Calculated properties

When B2 AgSc [Pm-3m] is calculated with DFT-PBEsol (remark: without LO-TO splitting), the maximum zone-center phonon frequency (no LO-TO splitting) is 168 cm^-1.
We ran MACE-MPA-0 (machine-learned potential) on trigonal ordered CdSe0.25Te0.75 [P3m1] (-1% biaxial strain in the (0001) plane) (remark: without LO-TO splitting) and found that its maximum zone-center phonon frequency (no LO-TO splitting) is 171 cm^-1.
When trigonal Al3Cu2 [P-3m1] is calculated with EAM (force field) (remark: without LO-TO splitting), the maximum zone-center phonon frequency (no LO-TO splitting) is 300 cm^-1.
When SiGe [P3m1] (+0.8% biaxial strain in the (0001) plane) is calculated with GFN1-xTB (tight binding) (remark: without LO-TO splitting), the maximum zone-center phonon frequency (no LO-TO splitting) is 423 cm^-1. In experiments on Si0.5Ge0.5 (diamond-type random alloy, Fd-3m), the highest zone-centre phonon is 490 cm⁻¹ (film, 300 K, Raman scattering).